HSE06 hybrid DFT gives Ra2InSb2F [P212121, no. 19] a theoretical least direct gap of 1.57 eV and a theoretical band gap with spin-orbit coupling of 1.25 eV.

a learned potential, on slabs that it relaxed and DFT didn't predicts that PrRh4Hg2B2 [P6/mmm] has a mean surface energy of the equilibrium shape, from slabs that a learned potential relaxed and DFT didn't of 1.32 J/m², a share of the equilibrium shape on its main form of face, from slabs that a learned potential relaxed and DFT didn't of 46 %, a flatness of the equilibrium shape, from slabs that a learned potential relaxed and DFT didn't of 1.92, an elongation of the equilibrium shape, from slabs that a learned potential relaxed and DFT didn't of 1 and a sphericity of the equilibrium shape, from slabs that a learned potential relaxed and DFT didn't of 0.86.

r2SCAN meta-GGA gives KGa3O5 [P212121, no. 19] a bulk modulus of 91 GPa.

r2SCAN+rVV10 gives K2PbSnBr2Cl4 [P1, no. 1] a shear modulus of 6 GPa and a Young's modulus of 16 GPa.

r2SCAN meta-GGA gives the ReCo3Ge5Te3 (010) surface [Pc, no. 7] (without spin polarization) a surface energy of 0.9 J/m2.

HSE06 hybrid DFT gives In2SeS2 [R3m] a theoretical band gap of 1.2 eV.

r2SCAN meta-GGA gives DySF [P4/nmm, no. 129] (remark: 4f moments left out) a magnetic moment of 0.0 μB/atom.

the study of a defect (r2SCAN, against HSE06's band edges) gives Br_Se in Cd4Se3S [Pmn21, no. 31] a defect's formation energy in mid-gap, under the growth that favours it of -0.35 eV.

r2SCAN meta-GGA gives the Ta4PtZn2 (131) surface [Cmmm, no. 65] a work function of 4.4 eV.

r2SCAN meta-GGA gives Zr3GaBiN2 [P21/m] a shear modulus of 66 GPa and a Young's modulus of 169 GPa.

As measured, YPO4 (I41/amd) has a bulk modulus of 149 GPa (zircon, 300 K, synchrotron powder XRD). r2SCAN meta-GGA gives xenotime YPO4 a bulk modulus of 150 GPa.

r2SCAN meta-GGA gives the Gd3O4 (0001) surface [P-3m1, no. 164] a surface energy of 0.8 J/m2.

r2SCAN+U gives Mn15O16 [P4/mmm] (remark: the magnetic order is undecided) a largest atomic moment of 4.24 μB and a magnetisation of 0.10 T.

HSE06 hybrid DFT predicts that SrLa2WO7 [Cmcm, no. 63] has a theoretical band gap of 3.0 eV.

r2SCAN+rVV10 gives Cs2Ge2SiO7 [Cc, no. 9] a magnetic moment of 0.0 μB/atom.

r2SCAN meta-GGA predicts that Mo4FeCo3Si4 [Pm, no. 6] has a volume of 12 Å³/atom.